Relaxed structures from a DFT study of Nb on Ba's site in BaTiO3 (P4mm)

They can include metastable forms and reference structures, such as a clean host or a free molecule. Learned potentials proposed many of the starting structures, and made any amorphous part.

A periodic cell (Ba11NbO36Ti12, charge +3), relaxed in r2SCAN with forces of up to 0.12 eV/Å left:
60
Lattice="-3.972 -7.944 -4.1134 3.972 -7.944 4.1134 -7.944 3.972 4.1134" pbc="T T T"
Ti -5.852 -6.033 -2.186
Ti -2.132 -9.765 -2.021
O -5.96 -7.91 -1.967
O -7.992 -5.941 -1.971
O -3.959 -5.921 -2.001
O -3.978 -9.948 -1.787
O -1.956 -7.914 -1.845
Ba -0.036 -11.947 -0.024
Ba -4.013 -7.898 0.014
Ba -7.975 -3.985 -0.031
Ba -3.975 -3.979 -0.019
O -2.012 -13.885 0.123
O -1.974 -9.927 0.078
O -5.968 -5.955 0.126
O -1.973 -5.936 0.114
O -5.977 -1.965 0.089
O -1.703 -1.858 0.103
O -6.06 -9.927 0.199
O -10.53 -5.429 0.164
Ti -2.046 -5.987 1.94
Ti -6.071 -5.916 1.94
Ti -5.988 -2.015 1.909
Ti -1.941 -1.959 1.924
Ti -2.022 -9.959 1.953
Ti -5.93 -9.846 2.001
O -9.879 -7.956 2.049
O -7.996 -5.928 2.008
Ti 1.938 -5.879 2.017
Ti -9.948 -2.026 1.958
O -3.926 -1.965 2.012
O -1.978 -11.861 2.108
O -4.015 -9.961 2.095
O 0.042 -9.906 2.112
O -6.049 -7.98 2.14
O -1.985 -7.957 2.091
O -3.953 -5.973 2.098
O 0.093 -6.026 2.097
O -5.964 -3.966 2.072
O -1.944 -3.95 2.075
O -7.904 -1.981 2.117
O -9.88 0.024 2.103
O -5.977 0.028 2.141
O -7.882 -10.293 2.463
Ba -3.967 -3.952 3.917
Ba -3.988 -7.95 4.067
Ba 0.078 -7.989 4.062
Ba -0.008 -3.978 4.098
Ba -7.933 -3.936 4.11
Ba -7.932 -0.015 4.116
Ba -3.98 -0.003 4.072
O -1.934 -5.994 4.158
O -5.983 -5.934 4.212
O -5.93 -9.999 4.263
O -5.845 -2.046 4.306
Ti -1.854 -6.082 5.942
Ti -6.06 -6.053 6.031
O -3.933 -5.83 6.173
O -2.168 -4.051 6.261
O -5.666 -4.067 6.441
Nb -3.837 -4.26 7.274

A periodic cell (Ba11NbO36Ti12, charge +1), relaxed in r2SCAN with forces of up to 0.20 eV/Å left:
60
Lattice="-3.972 -7.944 -4.1134 3.972 -7.944 4.1134 -7.944 3.972 4.1134" pbc="T T T"
Nb -3.604 -7.576 -3.023
O -3.905 -9.667 -2.207
O -5.694 -7.887 -2.19
Ti -6.072 -5.902 -2.188
O -2.032 -11.875 -2.037
O -2.051 -8 -1.874
O -4.025 -6.025 -1.879
Ti -1.977 -5.936 -1.938
O -9.89 -5.905 0.048
Ba -7.955 -3.976 -0.026
Ba -4 -3.976 0.013
O -2.019 -2.037 0.011
O -1.917 -13.866 0.072
O -5.927 -9.906 0.124
O -1.967 -5.941 0.09
O -5.941 -1.98 0.11
O -2.028 -9.968 0.158
Ba -4.018 -7.995 0.212
O -5.997 -5.995 0.152
Ti -1.981 -1.982 1.835
Ti -9.869 -6.063 1.915
O 1.946 -11.931 2.04
Ti -6.007 -10.008 1.97
Ti -1.964 -9.936 1.994
Ti -5.948 -5.959 1.999
Ti -1.935 -5.973 2.026
O -7.951 -2.017 2.033
Ti -5.994 -1.973 1.963
O -1.977 -11.939 2.131
O -0.025 -9.931 2.098
O -1.991 -7.934 2.106
O 1.963 -7.94 2.077
O -0.021 -5.961 2.116
O -7.968 -5.937 2.119
O -3.966 -5.941 2.098
O -5.937 -3.958 2.102
O -1.907 -3.903 2.08
O -3.881 -1.913 2.071
O -5.963 -0.007 2.105
O -3.936 1.941 2.058
O -4.017 -9.952 2.195
O -5.975 -7.96 2.188
Ba -7.928 -7.939 4.083
Ba -3.992 -7.944 4.1
Ba 0.018 -7.933 4.08
Ba -7.924 -3.993 4.114
Ba -3.969 -3.96 4.061
Ba -0.023 -3.954 4.073
Ba -7.923 0.018 4.082
Ba -3.959 -0.031 4.069
O -6.347 -10.315 4.196
O -2.002 -5.968 4.185
O -5.96 -5.938 4.227
O -5.982 -1.993 4.203
Ti -5.951 -5.95 6.101
Ti -2.095 -5.928 6.096
O -1.965 -4.006 6.124
Ti -5.898 -2.089 6.082
O -4.007 -1.959 6.118
O -3.975 -5.984 6.178

A periodic cell (Ba11NbO36Ti12, charge +1, atomic moments summing to 1.7 μB), relaxed in r2SCAN with forces of up to 0.28 eV/Å left:
60
Lattice="-3.972 -7.944 -4.1134 3.972 -7.944 4.1134 -7.944 3.972 4.1134" pbc="T T T"
Ti -5.869 -6.003 -2.163
O -1.964 -7.934 -1.95
O -7.982 -5.937 -1.98
O -3.95 -5.928 -1.975
O -1.961 -3.937 -1.996
O -3.955 -9.954 -1.867
O -5.967 -7.923 -1.911
Ba -0.05 -11.942 -0.026
Ba -3.972 -7.937 -0.006
Ba -7.951 -3.986 -0.023
Ba -3.972 -3.978 -0.001
Ba -0.03 -3.975 -0.024
O -1.981 -13.948 0.122
O -1.969 -9.931 0.141
O -5.951 -5.956 0.124
O -1.984 -5.968 0.115
O -10.139 -5.828 0.088
O -5.971 -1.982 0.099
O -1.676 -1.724 0.056
O -6.015 -9.958 0.186
Ti -10.022 -5.86 1.936
Ti -9.967 -2.048 1.948
Ti -5.976 -2.013 1.937
Ti -1.915 -1.91 1.913
Ti -2.004 -9.954 1.974
Ti -5.917 -9.879 2.01
Ti -2.031 -5.975 1.951
Ti -6.016 -5.946 1.954
O -1.957 -3.939 2.039
O -3.934 -1.961 2.021
O -1.971 -11.912 2.113
O -4.017 -9.973 2.12
O 0.04 -9.906 2.142
O -9.893 -7.976 2.078
O -6.03 -7.984 2.132
O -1.992 -7.946 2.124
O -3.983 -5.972 2.11
O 0.047 -6 2.099
O -7.97 -5.949 2.056
O -5.961 -3.965 2.096
O -7.919 -1.982 2.115
O -5.978 0.033 2.119
O -7.96 -10.188 2.353
Ba -3.941 -3.959 3.954
Ba 0.031 -7.957 4.096
Ba -3.957 -7.94 4.087
Ba -7.964 -3.969 4.088
Ba 0.008 -3.975 4.097
Ba -3.968 0.008 4.077
O -5.955 -9.942 4.242
O -5.983 -5.956 4.207
O -1.966 -5.924 4.223
O -5.9 -2.002 4.245
Ti -6.047 -6.052 6.037
Ti -1.888 -6.033 6.058
Ti -6.028 -1.912 6.089
O -3.98 -5.828 6.245
O -5.785 -3.995 6.309
O -2.192 -4.004 6.392
Nb -4.026 -4.123 7.292

A periodic cell (Ba11NbO36Ti12, charge +2, atomic moments summing to 0.8 μB), relaxed in r2SCAN with forces of up to 0.26 eV/Å left:
60
Lattice="-3.972 -7.944 -4.1134 3.972 -7.944 4.1134 -7.944 3.972 4.1134" pbc="T T T"
Ti -5.88 -6.022 -2.172
O -7.981 -5.932 -1.978
O -3.96 -5.92 -1.984
O -1.962 -3.948 -1.994
O -3.938 -9.946 -1.863
O -5.961 -7.908 -1.919
O -1.958 -7.935 -1.948
Ba -0.052 -11.944 -0.038
Ba -3.984 -7.942 0.005
Ba -0.017 -7.934 -0.018
Ba -7.963 -3.987 -0.036
Ba -3.982 -3.976 0.007
Ba -0.025 -3.978 -0.02
O -1.998 -13.934 0.131
O -5.946 -5.957 0.132
O -1.987 -5.969 0.116
O -5.972 -1.978 0.113
O -1.678 -1.745 0.072
O -6.015 -9.951 0.19
O -1.967 -9.928 0.154
Ti -10.051 -5.851 1.923
Ti -9.99 -2.043 1.944
Ti -6.008 -2.002 1.942
Ti -1.943 -1.926 1.909
Ti -2.004 -9.969 1.97
Ti -5.918 -9.869 2.008
Ti -2.041 -5.988 1.95
O -7.955 -5.944 2.044
Ti -6.047 -5.927 1.955
O -1.941 -3.928 2.047
O -3.884 -1.958 2.01
O -1.971 -11.895 2.12
O -4.016 -9.972 2.119
O 0.034 -9.912 2.139
O -9.881 -7.976 2.07
O -6.028 -7.988 2.132
O -1.981 -7.939 2.125
O -3.947 -5.967 2.111
O 0.063 -6.003 2.093
O -5.951 -3.966 2.101
O -7.905 -1.985 2.11
O -5.967 0.027 2.121
O -7.951 -10.196 2.371
Ba -3.944 -3.952 3.965
Ba 0.032 -7.962 4.082
Ba -3.965 -7.933 4.082
Ba 0.001 -3.97 4.091
Ba -3.97 0.005 4.075
O -5.986 -5.958 4.206
O -1.957 -5.931 4.228
O -5.885 -2.006 4.244
O -6.195 2.138 4.197
O -5.945 -9.942 4.256
Ti -6.05 -6.056 6.031
Ti -1.883 -6.038 6.053
Ti -6.025 -1.908 6.081
O -3.982 -5.846 6.239
O -5.783 -4.011 6.324
O -2.196 -4.012 6.382
Nb -4.019 -4.139 7.283

A periodic cell (Ba11NbO36Ti12, charge +3), relaxed in r2SCAN with forces of up to 0.12 eV/Å left:
60
Lattice="-3.972 -7.944 -4.1134 3.972 -7.944 4.1134 -7.944 3.972 4.1134" pbc="T T T"
O -1.98 -11.996 -1.969
O -3.953 -9.982 -1.972
O -1.959 -7.989 -2.005
Ti -5.761 -6.032 -1.969
O -1.954 -3.945 -2.015
O -5.995 -8.017 -1.794
O -3.909 -5.965 -1.827
Ba -0.068 -3.922 -0.057
Ba -3.947 -7.999 0.015
O -5.954 -5.993 0.05
Ba -7.968 -4.028 -0.035
Ba -3.964 -3.959 -0.003
O -1.982 -9.974 0.141
O -9.938 -6.028 0.121
O -1.938 -6.002 0.117
O -5.961 -2.033 0.069
O -1.884 -1.754 0.094
O -1.393 -14.579 0.187
O -5.96 -10.065 0.188
Ti -10.035 -5.92 1.919
Ti -2.052 -5.918 1.924
Ti -9.935 -2.107 1.93
Ti -5.999 -2.018 1.909
Ti -1.965 -1.882 1.927
O -1.959 -12.101 1.992
Ti -5.885 -9.912 1.992
Ti -1.966 -9.904 1.968
Ti -6.034 -5.969 1.964
O -1.972 -4.013 2.036
O -4.007 -10.051 2.134
O 0.019 -9.941 2.104
O -5.995 -8.021 2.092
O -1.994 -8.032 2.122
O -7.9 -6.005 2.087
O -3.956 -6.01 2.067
O -5.971 -4.005 2.064
O -7.955 -2.017 2.05
O -3.977 -1.982 2.052
O -6.049 0.026 2.069
O 0.035 -6.026 2.155
O -6.322 -11.896 2.443
Ba -3.968 -3.982 3.919
Ba -7.98 -8.018 4.075
Ba -3.971 -7.967 4.072
Ba -0.004 -7.933 4.116
Ba -7.97 -4.011 4.055
Ba -0.007 -4.001 4.09
O -6.014 -1.967 4.125
Ba -3.988 -0.031 4.09
O -6.05 -9.948 4.241
O -5.943 -5.995 4.186
O -2.065 -5.892 4.296
Ti -6.102 -1.889 5.911
Ti -6.041 -6.094 6.02
Ti -1.932 -6.027 6.12
O -0.064 -5.961 6.163
O -5.844 -3.952 6.168
O -4.059 -2.19 6.233
O -4.087 -5.706 6.426
Nb -4.271 -3.842 7.269

A periodic cell (Ba11NbO36Ti12, charge +3), relaxed in r2SCAN with forces of up to 0.14 eV/Å left:
60
Lattice="-3.972 -7.944 -4.1134 3.972 -7.944 4.1134 -7.944 3.972 4.1134" pbc="T T T"
Ti -5.8 -6.036 -2.169
Ti -2.048 -9.752 -2.1
O -7.958 -5.927 -1.974
O -3.924 -5.912 -1.997
O -5.939 -7.896 -1.9
O -1.933 -7.905 -1.881
O -3.927 -9.922 -1.751
Ba -3.927 -11.92 -0.021
Ba -3.956 -7.898 0.027
Ba -7.936 -3.97 -0.032
Ba -3.93 -3.975 -0.016
O -1.977 -13.922 0.133
O -1.923 -9.914 0.114
O -5.923 -5.939 0.123
O -1.946 -5.93 0.119
O -5.945 -1.958 0.078
O -1.436 -1.624 0.124
O -6.025 -9.944 0.205
O -10.425 -5.553 0.152
Ti -1.996 -6.014 1.942
Ti -6.006 -5.907 1.933
Ti -9.882 -2.009 1.947
Ti -5.905 -1.992 1.898
Ti -1.982 -9.981 1.952
Ti -5.899 -9.866 2.018
O -7.982 -5.929 1.997
O -1.908 -3.852 2.014
O -3.926 -1.94 1.984
Ti -1.811 -1.924 1.959
O -1.944 -11.858 2.106
O -3.987 -9.961 2.093
O 0.076 -9.898 2.129
O -9.849 -7.974 2.066
O -6.028 -7.996 2.125
O -1.953 -7.914 2.101
O -3.936 -5.957 2.098
O 0.1 -6.006 2.093
O -5.938 -3.964 2.07
O -7.895 -1.97 2.113
O -5.959 0.046 2.117
O -9.853 0.051 2.122
O -7.894 -10.333 2.475
Ba -3.919 -3.932 3.909
Ba -7.957 -7.991 4.075
Ba 0.113 -7.972 4.074
Ba -3.941 -7.944 4.065
Ba -7.906 -3.928 4.087
Ba -7.891 -0.016 4.1
Ba -3.955 0.01 4.072
O -5.975 -5.954 4.164
O -1.904 -5.94 4.163
O -5.888 -9.949 4.256
O -5.823 -2.028 4.294
Ti -6.04 -6.047 5.966
Ti -1.818 -6.042 5.964
O -3.932 -5.814 6.14
Ti -5.982 -1.907 6.117
O -2.162 -4.059 6.342
O -5.692 -4.066 6.351
Nb -3.925 -4.299 7.291

A periodic cell (Ba11NbO36Ti12, charge +3), relaxed in r2SCAN with forces of up to 0.11 eV/Å left:
60
Lattice="-3.972 -7.944 -4.1134 3.972 -7.944 4.1134 -7.944 3.972 4.1134" pbc="T T T"
Ti -2.121 -9.805 -2.166
Ti -5.871 -6.038 -2.152
O -7.985 -5.925 -1.969
O -3.952 -5.916 -1.991
O -1.949 -3.927 -1.983
O -1.964 -7.917 -1.939
O -3.916 -9.934 -1.76
O -5.964 -7.883 -1.843
Ba -0.067 -11.981 -0.046
Ba -3.978 -7.919 0.034
Ba -7.983 -3.979 -0.023
Ba -3.987 -3.985 0.005
Ba -0.017 -3.981 -0.015
O -2.003 -13.966 0.146
O -1.979 -5.955 0.117
O -5.953 -5.939 0.129
O -5.972 -1.972 0.104
O -6.04 -9.971 0.175
O -1.947 -9.927 0.159
O -1.387 -1.488 0.169
Ti -2.036 -6.014 1.947
Ti -6.071 -5.918 1.943
Ti -9.997 -2.045 1.939
Ti -6.03 -2 1.928
Ti -2.006 -9.989 1.97
Ti -5.935 -9.886 2.015
O -7.972 -5.941 2.023
O -1.915 -3.865 2.01
O -3.839 -1.939 1.974
Ti -1.915 -1.916 2.023
O -1.975 -11.885 2.118
O -4.037 -9.986 2.103
O 0.046 -9.911 2.145
O -9.882 -7.984 2.069
O -6.059 -8.019 2.111
O -1.981 -7.929 2.123
O -3.941 -5.963 2.107
O 0.071 -6.014 2.091
O -5.955 -3.961 2.089
O -7.899 -1.975 2.11
O -5.976 0.034 2.118
Ba -3.947 -3.945 3.907
Ba -3.972 -7.953 4.062
Ba 0.054 -7.972 4.084
O -6.014 -5.986 4.141
Ba 0.017 -3.99 4.093
Ba -7.967 -3.95 4.082
Ba -3.995 0.01 4.083
O -1.947 -5.926 4.208
O -6.331 2.21 4.217
O -5.937 -9.933 4.25
O -5.867 -2.015 4.252
Ti -6.084 -6.076 5.932
Ti -1.863 -6.043 6.024
Ti -6.023 -1.91 6.083
O -4 -5.823 6.152
O -5.755 -4.064 6.282
O -2.242 -4.057 6.401
O -4.004 -2.37 6.559
Nb -4.068 -4.282 7.277

A periodic cell (Ba25NbO78Ti26, charge +3), relaxed in r2SCAN:
130
Lattice="11.9159 3.972 0 0 11.9159 -4.1134 3.972 0 12.3402" pbc="T T T"
Ti 1.907 10.009 -2.157
Ti 9.889 10.018 -2.154
Ti 5.904 9.932 -2.149
Ti 9.967 14.018 -2.149
O 1.977 7.904 -1.99
O 5.963 7.912 -2.009
O 3.986 9.915 -1.996
O 7.962 9.909 -2.01
O 11.915 9.907 -1.994
O 1.996 11.903 -1.959
O 5.959 11.908 -2.001
O 9.932 11.906 -2.046
O 7.949 13.899 -2.033
O 11.916 13.872 -1.939
Ba 3.964 3.968 0.008
Ba 7.94 3.979 0.012
Ba 3.954 7.939 -0.024
Ba 11.903 7.931 0.012
Ba 7.922 7.961 -0.008
Ba 3.969 11.906 -0.03
Ba 7.94 11.924 -0.04
Ba 11.904 11.91 -0.005
O 1.865 1.971 0.148
O 5.953 1.982 0.11
O 1.974 5.939 0.113
O 5.944 5.957 0.11
O 1.977 9.919 0.134
O 5.969 9.908 0.108
O 9.913 9.932 0.113
O 10.461 5.374 0.172
O 9.919 13.871 0.154
Ti 5.959 1.982 1.949
Ti 5.997 5.944 1.943
Ti 5.957 9.905 1.933
Ti 9.932 9.946 1.946
Ti 1.952 1.952 1.969
Ti 2.003 5.917 1.955
O 7.971 5.925 2.02
O 9.935 7.828 2.003
Ti 1.976 9.874 1.958
Ti 9.912 13.899 1.967
O 3.953 1.979 2.091
O 1.972 3.981 2.119
O 5.947 3.971 2.103
Ti 10.053 5.896 2.106
O 3.954 5.96 2.109
O 5.962 7.944 2.125
O 1.967 7.951 2.116
O 3.974 9.92 2.1
O 7.933 9.903 2.126
O 11.88 9.913 2.112
O 5.96 11.918 2.09
O 9.907 11.891 2.127
O 11.901 13.901 2.142
O 9.904 3.934 2.316
O 11.938 5.971 2.291
Ba 3.969 11.902 3.946
Ba 11.933 3.947 4.149
Ba 3.969 3.958 4.07
Ba 7.916 3.964 4.108
Ba 3.986 7.913 4.067
Ba 7.941 7.94 4.082
Ba 11.92 7.967 4.113
Ba 7.948 11.897 4.072
Ba 11.9 11.886 4.07
O 1.999 1.991 4.247
O 5.953 1.989 4.231
O 9.906 5.974 4.197
O 9.906 9.911 4.245
O 5.964 5.965 4.251
O 5.876 10.011 4.334
O 13.897 9.951 4.259
O 9.914 13.899 4.259
O 13.931 13.892 4.267
Ti 5.952 1.953 6.058
Ti 5.953 5.906 6.089
Ti 13.896 5.927 6.063
Ti 9.921 5.961 6.083
Ti 9.969 9.944 6.088
Ti 13.934 9.862 6.093
Ti 13.82 13.791 6.08
Ti 9.93 13.899 6.091
O 3.97 2.004 6.231
O 7.926 1.993 6.242
O 5.945 3.991 6.242
O 9.908 3.992 6.224
O 13.884 3.994 6.235
O 3.959 5.969 6.24
O 7.921 5.991 6.233
O 11.88 5.983 6.212
O 5.872 8.018 6.249
O 9.886 7.97 6.234
O 13.887 7.975 6.226
Ti 5.992 9.883 6.16
O 11.891 9.962 6.233
O 9.93 11.93 6.234
O 11.935 13.938 6.245
O 7.857 10.026 6.25
O 13.936 11.968 6.274
O 3.878 10.224 6.48
O 5.589 11.971 6.566
Ba 3.98 3.987 8.2
Ba 7.929 3.98 8.198
Ba 11.879 3.963 8.182
Ba 7.919 7.949 8.221
Ba 3.953 7.982 8.244
Ba 11.855 7.982 8.183
Ba 11.894 11.92 8.237
O 9.926 5.947 8.346
O 13.864 5.993 8.293
O 9.912 9.938 8.344
O 13.896 9.912 8.346
Ba 7.908 11.918 8.254
O 5.933 1.917 8.406
O 5.94 5.956 8.355
O 5.934 9.92 8.375
O 14.002 14.142 8.351
Ti 13.768 6.084 10.083
Ti 6.032 2.055 10.227
Ti 5.888 6.028 10.201
Ti 9.835 5.959 10.192
O 9.908 3.942 10.349
O 14.042 4.009 10.318
O 7.947 5.923 10.335
O 3.9 1.805 10.373
O 7.895 1.917 10.368
O 5.902 3.902 10.356
O 11.955 5.91 10.382
O 13.926 7.884 10.39
Nb 3.706 0.165 11.409

A periodic cell (Ba25NbO78Ti26, charge +2, atomic moments summing to 0.8 μB), relaxed in r2SCAN:
130
Lattice="11.9159 3.972 0 0 11.9159 -4.1134 3.972 0 12.3402" pbc="T T T"
O 5.963 13.89 -4.015
Ti 5.923 9.926 -2.159
Ti 1.893 10.029 -2.175
Ti 9.911 10.007 -2.17
Ti 9.98 14.014 -2.187
O 9.967 11.903 -2.069
O 8.032 13.902 -2.079
O 0.026 5.937 -2.012
O 1.993 7.92 -2.04
O 5.975 7.917 -2.008
O 3.99 9.922 -2.047
O 7.992 9.901 -2.015
O 5.994 11.901 -2.013
O 2.018 11.915 -1.939
O 11.939 13.873 -1.904
Ba 7.966 11.922 -0.058
Ba 3.973 3.965 -0.01
Ba 7.95 3.966 -0.016
Ba 3.968 7.944 -0.038
Ba 7.95 7.935 -0.03
Ba 11.917 7.923 -0.017
Ba 3.986 11.902 -0.035
Ba 11.913 11.908 -0.017
O 1.959 1.928 0.121
O 1.993 5.948 0.096
O 5.966 5.947 0.1
O 9.996 5.861 0.11
O 1.998 9.919 0.12
O 5.972 9.914 0.096
O 9.94 9.928 0.092
O 9.933 13.901 0.125
Ti 1.917 1.946 1.935
Ti 5.931 1.981 1.939
Ti 1.997 5.926 1.939
Ti 5.986 5.946 1.939
Ti 9.983 5.91 1.927
Ti 1.986 9.89 1.945
Ti 5.973 9.902 1.934
Ti 9.938 9.899 1.93
Ti 9.939 13.883 1.95
O 4.01 1.97 2.089
O 1.995 3.964 2.088
O 5.978 3.962 2.096
O 7.954 5.95 2.083
O 3.974 5.952 2.098
O 1.99 7.945 2.105
O 5.97 7.94 2.1
O 9.941 7.938 2.074
O 3.986 9.92 2.099
O 7.952 9.922 2.093
O 11.92 9.922 2.099
O 5.974 11.921 2.085
O 9.928 11.921 2.107
O 11.921 13.904 2.116
O 9.934 3.984 2.194
O 11.929 5.981 2.156
Ba 3.98 11.906 3.969
Ba 3.976 3.95 4.059
Ba 7.953 3.965 4.082
Ba 11.918 3.977 4.115
Ba 3.983 7.915 4.059
Ba 7.979 7.918 4.057
Ba 11.921 7.943 4.087
Ba 7.965 11.903 4.056
Ba 11.908 11.882 4.055
O 1.993 1.991 4.236
O 5.987 1.985 4.208
O 5.964 5.958 4.234
O 5.961 9.944 4.233
O 9.925 9.927 4.24
O 13.911 9.93 4.241
O 13.91 13.902 4.238
O 9.936 5.971 4.253
O 9.935 13.896 4.252
Ti 5.974 1.949 6.042
Ti 5.976 5.894 6.069
Ti 9.934 5.95 6.082
Ti 13.905 5.921 6.062
Ti 6.056 9.837 6.057
Ti 9.998 9.922 6.079
Ti 13.946 9.858 6.079
Ti 13.822 13.799 6.056
Ti 9.924 13.886 6.08
O 3.988 1.997 6.204
O 7.94 1.996 6.233
O 5.961 3.986 6.22
O 9.933 3.987 6.237
O 13.905 3.983 6.218
O 3.972 5.965 6.227
O 7.934 5.981 6.228
O 11.926 5.975 6.238
O 5.928 7.982 6.234
O 9.917 7.972 6.24
O 13.908 7.962 6.229
O 11.913 9.948 6.223
O 7.904 9.98 6.239
O 9.945 11.93 6.231
O 13.933 11.953 6.249
O 11.951 13.929 6.241
O 3.968 10.073 6.292
O 5.746 11.879 6.387
Nb 3.936 11.816 7.26
Ba 3.979 3.974 8.189
Ba 7.946 3.976 8.188
Ba 11.903 3.976 8.186
Ba 7.939 7.948 8.213
Ba 11.906 7.945 8.201
Ba 3.975 7.958 8.208
Ba 7.931 11.903 8.222
Ba 11.911 11.913 8.226
O 5.962 5.945 8.343
O 9.946 9.929 8.337
O 13.914 9.915 8.328
O 5.811 10.038 8.332
O 14.132 14.104 8.31
O 5.929 1.941 8.381
O 13.945 5.932 8.364
O 9.924 5.955 8.352
Ti 6.02 2.043 10.206
Ti 9.861 5.947 10.192
Ti 5.909 6.034 10.184
Ti 13.827 6.03 10.192
O 7.918 1.922 10.34
O 5.914 3.888 10.343
O 9.918 3.943 10.341
O 7.955 5.926 10.335
O 11.963 5.899 10.336
O 13.966 7.877 10.341
O 14.087 3.946 10.444
O 3.975 1.736 10.526

A periodic cell (Ba11NbO36Ti12, charge +3), relaxed in HSE06 with forces of up to 0.13 eV/Å left:
60
Lattice="-3.972 -7.944 -4.1134 3.972 -7.944 4.1134 -7.944 3.972 4.1134" pbc="T T T"
O -1.979 -11.995 -1.962
O -3.953 -9.983 -1.965
O -1.94 -7.992 -2.004
Ti -5.671 -6.045 -2.01
O -1.947 -3.928 -2.002
O -5.995 -8.028 -1.772
O -3.886 -5.977 -1.785
Ba -7.965 -4.046 -0.062
Ba -0.083 -3.911 -0.067
Ba -3.931 -7.997 0.023
Ba -3.964 -3.959 -0.008
O -9.941 -6.041 0.144
O -5.949 -5.999 0.071
O -1.919 -6.005 0.141
O -5.965 -2.047 0.087
O -1.942 -1.78 0.142
O -1.349 -14.596 0.219
O -5.958 -10.081 0.208
O -1.982 -9.973 0.164
Ti -1.954 -9.872 1.95
Ti -6.045 -5.965 1.91
Ti -10.06 -5.914 1.897
Ti -2.055 -5.891 1.913
Ti -9.895 -2.114 1.917
Ti -5.998 -2.029 1.888
Ti -1.978 -1.868 1.928
O -1.94 -12.175 1.965
Ti -5.87 -9.906 1.973
O -1.98 -4.02 2.037
O -7.958 -2.027 2.048
O -4.009 -10.066 2.136
O 0.012 -9.946 2.112
O -1.996 -8.056 2.125
O -5.981 -8.035 2.088
O -7.872 -6.005 2.081
O -3.935 -6.009 2.062
O -5.964 -4.006 2.061
O -3.996 -1.982 2.067
O -6.077 0.028 2.054
O 0.044 -6.019 2.175
O -6.34 -11.88 2.458
Ba -3.974 -3.985 3.89
Ba -7.96 -4.012 4.036
Ba -7.966 -7.996 4.05
Ba -3.969 -7.964 4.053
Ba -0.008 -7.931 4.114
Ba -0.011 -3.995 4.086
O -6.033 -1.954 4.139
Ba -3.996 -0.023 4.064
O -5.938 -5.997 4.223
O -6.037 -9.927 4.275
O -2.096 -5.883 4.304
Ti -6.119 -1.868 5.898
Ti -6.046 -6.1 6.014
Ti -1.944 -6.04 6.094
O -0.133 -5.962 6.167
O -5.849 -3.93 6.172
O -4.068 -2.176 6.227
O -4.118 -5.674 6.468
Nb -4.267 -3.814 7.23

A periodic cell (Ba11NbO36Ti12, charge +2, net moment 1 μB), relaxed in HSE06 with forces of up to 0.12 eV/Å left:
60
Lattice="-3.972 -7.944 -4.1134 3.972 -7.944 4.1134 -7.944 3.972 4.1134" pbc="T T T"
Ti -5.866 -6.065 -2.193
O -1.948 -7.935 -1.963
O -7.982 -5.923 -1.997
O -3.955 -5.92 -1.968
O -1.958 -3.938 -1.995
O -3.921 -9.94 -1.911
O -5.96 -7.896 -1.922
Ba -0.043 -11.939 -0.04
Ba -3.987 -7.943 -0.021
Ba -7.965 -3.99 -0.038
Ba -4.002 -3.985 -0.011
Ba -0.037 -3.968 -0.036
O -1.967 -13.953 0.149
O -1.985 -5.971 0.128
O -10.002 -5.931 0.131
O -5.97 -1.979 0.142
O -1.82 -1.829 0.087
O -5.989 -9.959 0.221
O -1.979 -9.924 0.168
O -5.954 -5.956 0.164
Ti -2.062 -6.01 1.927
Ti -10.058 -5.867 1.909
Ti -10.006 -2.069 1.925
Ti -6.049 -2.007 1.934
Ti -1.99 -1.969 1.879
Ti -2.005 -9.995 1.95
Ti -5.894 -9.845 1.991
Ti -6.067 -5.917 1.951
O -3.874 -1.952 2.037
O -1.968 -11.867 2.113
O -4.007 -9.969 2.132
O 0.037 -9.904 2.126
O -9.876 -7.983 2.105
O -6.005 -7.991 2.138
O -1.981 -7.923 2.125
O -3.917 -5.957 2.114
O 0.071 -5.989 2.101
O -7.902 -5.946 2.098
O -5.938 -3.96 2.106
O -1.939 -3.916 2.05
O -7.899 -1.986 2.11
O -5.975 0.037 2.109
O -7.949 -10.154 2.322
Ba -3.945 -3.945 3.939
Ba 0.01 -7.961 4.064
Ba -3.966 -7.932 4.076
Ba -7.963 -3.968 4.089
Ba -0.003 -3.976 4.062
Ba -3.973 0.004 4.065
O -5.954 -5.953 4.244
O -5.904 -1.989 4.246
O -5.958 -9.936 4.278
O -1.975 -5.915 4.267
Ti -6.059 -6.076 6.036
Ti -6.049 -1.883 6.046
Ti -1.875 -6.044 6.056
O -3.982 -5.81 6.315
O -5.793 -3.981 6.324
O -2.203 -4 6.425
Nb -4.04 -4.051 7.203
